Simulation summary

1. Li1 Rb1 S1 (P6$_3$/mmc): DFT (PBEsol) mean atomic volume 24.6 Å3/atom [experiment: Li1 Rb1 S1 (P4/nmm): volume 23.67 Å³/atom (diffraction)]
2. ordered W$_{0.5}$Mo$_{0.5}$Se$_2$ (P$\bar{6}$m2), (0001) biaxial strain, ε = +2.4%: hybrid DFT (HSE06) calculated bandgap 1.08 eV [experiment: W0.5Mo0.5Se2 (monolayer, P63/mmc): optical gap 1.65 eV (monolayer, 12 K, photoluminescence)]